Calculated properties

At the optB88-vdW level, monoclinic CO2 (space group C2/c) shows a V/N of 14.8 Å³ per atom. As measured, CO2 (Pa-3) has a volume of 14.82 Å³/atom (150 K, diffraction).

According to AM05, ScIrRhAl (space group I-4m2) has a computed bandgap energy of 0.00 eV.

At the HSE06 level, Cd2AsI (space group I-42d) (at 3 GPa) (remark: without LO-TO splitting) shows a maximum zone-center phonon frequency (no LO-TO splitting) of 265 cm^-1.

According to r2SCAN, Sn3Si5GeC3 (space group Cm) (+1.5% biaxial strain in the (001) plane) (remark: without LO-TO splitting) has a maximum zone-center phonon frequency (no LO-TO splitting) of 711 cm^-1.

At the r2SCAN level, trigonal TaV2W3C3 (space group P3m1) shows a ρab (phonon-limited, 300 K) of 16.52 μΩ cm, a 300 K lattice-scattering resistivity along c of 19.36 μΩ cm, an electron-phonon mass enhancement parameter λ of 0.375 and an electron mean free path at 300 K of 6.922 nm.

According to r2SCAN, tetragonal MoNi2Al (space group P4/mmm) has a formation enthalpy of -0.31 eV atom⁻¹.

According to SevenNet-0 (machine-learned potential), orthorhombic MoPtNi2 (space group Pmm2) has a V/N of 13.1 Å³ per atom.

At the PET-OMAD-S (machine-learned potential) level, trigonal Cu2Ga3 (space group P-3m1) (uniaxial strain ∥ [0001]: +1.5%) shows a total energy per atom referenced to zero strain of 0.918 meV/atom and a σ (uniaxial, tension positive) of 1.323 GPa.

According to PBEsol, TaNbCu3Ti3 (space group P4mm) has a near-Fermi-level density of states (DOS, window half-width ≈ 0.2 eV) of 1.009 states/eV per atom, an arithmetic mean of the Voigt and Reuss shear moduli of 40.88 GPa, an E_Hill of 112.7 GPa, a c11 of 173.0 GPa, a c12 of 140.8 GPa and a c13 of 140.3 GPa.

According to r2SCAN+SOC, BeHg3Te3S (space group R3m) has an electron effective mass m* of 0.07 m_e.

According to HSE06, rhombohedral Sn4GeSi3 (space group R3m) has a formation enthalpy of 0.21 eV atom⁻¹.

According to r2SCAN, triclinic Na2HPS4 (space group P1) has an electron effective mass m* of 0.94 m_e.